| compound | space group | method | remark | result | lab value |
|---|---|---|---|---|---|
| LuNi2B2C | I4/mmm | LDA | - | elastic stiffness coefficient c33 347 GPa; elastic stiffness coefficient c44 61.7 GPa; elastic stiffness coefficient c66 164 GPa | C33 = 306.8 GPa (77 K, ultrasonic phase method), C44 = 59.7 GPa (77 K, ultrasonic phase method), C66 = 157.1 GPa (77 K, ultrasonic phase method) |
| A15 Nb3Al | Pm-3n | HSE06+D3 | - | m_spin(Nb) 0.00 μB | - |
| SnNiCu2 | Fm-3m | rVV10 | - | magnetization M 0.00 μB/atom | - |
| NaSi3BO8 | P-1 | PBEsol, Reuss's bound at 300 K, on the crystal relaxed again in that | - | bulk modulus 60 GPa | bulk modulus = 68.7 GPa (triclinic feldspar, B ordered in T1o, high-pressure powder X-ray diffraction) |
| Al2FeO4 spinel | - | revPBE | in its own antiferromagnetic order | magnetization M 0.00 μB/atom | - |
| D023 Al3Hf | - | r²SCAN | - | ΔH_f -0.44 eV per atom | formation enthalpy = -148 kJ/mol (powder, 300 K, high-temperature direct drop calorimetry) |
| YbNaS2 | R-3m | LDA | - | volume 20.5 Å^3/atom | volume = 22.07 Å³/atom (diffraction) |
| MoOCl2 | C2/m | r2SCAN+D3 | in its own antiferromagnetic order | magnetization M 0.00 μB/atom | - |